Simulation summary

We ran PBEsol on zinc-blende lead monotelluride (No. 216) and found that its atomic volume is 46.5 Å³ per atom. Measurements on PbTe (Fm-3m) find a volume of 29.18 Å³/atom (diffraction).
When Ge3Cl4Br2 (P-3m1) is calculated with HSEsol, the theoretical band gap is 3.16 eV.
We ran r2SCAN+D3(BJ) on C6Cl4O2 (No. 14) (biaxially strained by -0.75% in the (001) plane) and found that its theoretical band gap is 1.51 eV.
When PdRb2H6 (No. 225) (biaxially strained by +1% in the (001) plane) is calculated with HSE06, the atomic volume is 17.8 Å³ per atom.